Simulation summary

compound, symmetry, case, experimental value, method, remark, average volume per atom [Å³ per atom]
indium niobate, No. 30, -, InNbO4 (P2/c): volume = 11.96 Å³/atom (diffraction), PET-MAD-S 1.6 (machine-learned potential), -, 12
Au2Ag8InSb, No. 12, pressurized to 2.5 GPa, -, r2SCAN, -, 18
Ba4SbTe2Cl, I4/mmm, -, -, r2SCAN+D3(BJ), -, 42
ordered Hf0.5Zr0.5B2, No. 47, 1/1 superlattice, -, BEEF-vdW, -, 10
SnHfSi2O8, No. 35, -, -, r2SCAN, -, 10
CoPdCu2In, No. 156, -, -, PBEsol, not the ground state, 15
Cu3VS3Se, No. 160, -, -, B3LYP, -, 22
LaPt3Zn2, No. 191, -, -, PBEsol, -, 18
BaIn2O4, No. 227, pressurized to 6 GPa, BaIn2O4 (P21/c) at ambient pressure: volume = 14.68 Å³/atom (diffraction), r2SCAN, -, 15
ZrTiTa2Mo6, No. 38, (001) in-plane biaxial strain of -0.5%, -, PET-OMat-S (machine-learned potential), -, 17
sodium gallate, No. 122, -, NaGaO2 (Pna21): volume = 13.12 Å³/atom (diffraction), PET-OMAD-S (machine-learned potential), -, 13
Mg2Sc2Cu, I4/mmm, -, -, SevenNet-0 (machine-learned potential), -, 21
PbZn3S4, No. 215, -, -, AM05+U, -, 22
Sc3NiCu2, Cmmm, at 6 GPa, -, CHGNet 0.3.0 (machine-learned potential), -, 16
SnB2TiS6, No. 148, -, -, HSE06, -, 20
TiAu2Ga, Fm-3m, -, -, LDA, -, 16